According to hybrid DFT (HSE06), Pb5CdSeTe5 (space group P3m1) (-0.8% biaxial strain in the (0001) plane) has a calculated smallest direct gap of 1.222 eV, a hole eff. mass (directional harmonic avg.) of 0.218 m_0, a total energy per atom referenced to zero strain of 0.919 meV per atom and a half-trace of the in-plane stress tensor (compression negative) of -0.537 GPa. At the vdW-DF3-opt1 level, C2 Hf1 Nb3 P2 (space group P3m1) shows a formation energy per atom of -0.98 eV per atom. According to WC, Ge2OF2 (space group P42/nmc) has a hole eff. mass (directional harmonic avg.) of 0.859 m_0. According to MS-PBEl, Al1 Ni4 Sc2 Si3 (space group P-4m2) (+2.25% shear strain between [110] and [001]) has a density of states within about 0.2 eV of the Fermi energy of 0.555 states/eV per atom. At the DFT-PBEsol level, Cu2TlBSe4 (space group Ama2) shows a cell volume per atom of 20.7 A^3/atom. At the DFT (r2SCAN) level, In4 Sb1 Se3 (space group I4/mmm) (+0.5% biaxial strain in the (001) plane) shows a calculated band gap Eg of 0.00 eV. At the DFT (r2SCAN) level, C3 Mo1 Si2 (space group Cmc2_1) shows a density of states within about 0.4 eV of the Fermi energy of 0.388 states/eV per atom. At the r2SCAN+rVV10 level, Au3 In2 Ni2 Pd2 (space group P-1) (P-1 order with 57% unlike pairs) (remark: doubtful: it includes the strain energy of another functional's geometry) shows a formation energy per atom of -0.20 eV per atom. According to vdW-DF-cx, Hf1 Li4 Sc5 (space group P4/mmm) has a density of states within about 0.2 eV of the Fermi energy of 1.517 states/eV per atom. According to PET-OMat-S (machine-learned potential), C2 Ge2 Si3 (space group R3m) has a G_VRH of 56.85 GPa, a Hill-averaged Young's modulus of 145.0 GPa, an elastic stiffness constant C11 of 161.8 GPa, an elastic stiffness constant C12 of 53.21 GPa, an elastic stiffness constant C13 of 78.93 GPa and an elastic stiffness constant C33 of 255.7 GPa. At the PBE0 level, Bi1 Li1 O6 Sc2 (space group R3) (R3 order with 12% unlike pairs) shows a calculated band gap Eg of 2.36 eV. According to rVV10, C7H5Br2NO2 (space group P-1) (-3% uniaxial strain along [001], other dimensions held) (remark: doubtful) has an effective mass of electrons of 4.92 m_0. At the rev-vdW-DF2 level, Hf3 Se4 Te2 (space group C2/m) (at 0.5 GPa) shows a cell volume per atom of 26.3 A^3/atom. According to DFT-PBEsol, Co4 Mn2 Pd1 (space group R3m) has a formation energy per atom of 0.10 eV per atom. At the N12-SX level, O6 Si2 Sn1 Zn1 (space group R3) shows a calculated band gap Eg of 3.82 eV. According to rev-vdW-DF2, SeOF2 (seleninyl difluoride) (space group P2_1/m) (remark: doubtful: two programs disagree under rev-vdW-DF2) has a cell volume per atom of 15.8 A^3/atom. In the lab, SeOF2 (Pca21) shows a volume of 16.44 Å³/atom (diffraction). According to DFT (r2SCAN), ordered Ta0.75Nb0.25Ru (space group I4/mmm) (-1.6% uniaxial strain along [110]) has a density of states within about 0.2 eV of the Fermi energy of 0.754 states/eV per atom, a total energy per atom referenced to zero strain of 4.784 meV per atom and an axial stress under uniaxial loading (tensile positive) of -5.949 GPa. According to hybrid DFT (HSE06), As1 Hg1 Sb1 (space group P3m1) (+1% biaxial strain in the (0001) plane) (remark: doubtful) has a total energy per atom referenced to zero strain of 1.009 meV per atom. According to DFT-PBEsol, In3 La2 Pt3 (space group Amm2) has a cell volume per atom of 22.4 A^3/atom. According to mBEEF, As4 Ba2 Hg1 Mg1 (space group I-4m2) has a calculated band gap Eg of 0.00 eV. At the DFT (r2SCAN) level, CrWN2 (space group Pmm2) (-0.8% biaxial strain in the (001) plane) shows a cell volume per atom of 9.1 A^3/atom. According to DFT (r2SCAN), Hf1 Pd8 (space group I4/mmm) (+1% uniaxial strain along [001]) has a density of states within about 0.2 eV of the Fermi energy of 0.888 states/eV per atom, a total energy per atom referenced to zero strain of 0.536 meV per atom and an axial stress under uniaxial loading (tensile positive) of 0.899 GPa. At the HSE06+D3 level, Cl (elemental chlorine) (space group Cmce) (+1.5% uniaxial strain along [100]) (remark: doubtful: the cell may not be fully relaxed) shows a calculated smallest direct gap of 4.375 eV and a hole eff. mass (directional harmonic avg.) of 6.822 m_0. According to hybrid DFT (HSE06), Al1 Nb4 Sn1 (space group I422) has a bulk modulus K of 164 GPa. At the hybrid DFT (HSE06) level, Hf1 S8 Sn2 Ti1 (space group C2/m) (+2.4% biaxial strain in the (001) plane) shows a cell volume per atom of 23.4 A^3/atom. According to DFT-PBEsol, YSc2GaN4 (space group Pmmm) has a lowest q = 0 optical phonon frequency ν_opt (minus sign if imaginary) of -118.0 cm^-1. At the DFT-PBEsol level, Mg2Cd2S3Se (space group C2) shows a formation energy per atom of -0.98 eV per atom. According to DFT (r2SCAN), Ge (germanium) (space group P4_32_12) has a hole eff. mass (directional harmonic avg.) of 0.273 m_0. When Ge (Fd-3m) is measured, the hole mass is 0.35 m_e. According to DFT-PBEsol, Ba2 Mg1 S4 Sr1 (space group P2/m) has a bulk modulus K of 52 GPa. According to hybrid DFT (HSE06), β-tungstia (space group Pbcn) (at 12 GPa) has an a-axis length of 7.096 Å, a unit-cell parameter b of 7.398 Å, a lattice parameter c of 7.198 Å, a density ρ of 8.150 g/cc, an average nearest-neighbor distance of 1.774 Å and a d_min(O–first shell) of 1.751 Å. As measured, WO3 (orthorhombic, Pbcn) at ambient pressure has a density of 7160 kg/m³ (298 K). According to AM05, Ni5 Ta1 (space group F-43m) has a density of states within about 0.2 eV of the Fermi energy of 0.766 states/eV per atom. According to DFT (r2SCAN), Cd3S2Te (space group Cm) (+3% biaxial strain in the (001) plane) has an effective mass of electrons of 0.12 m_0.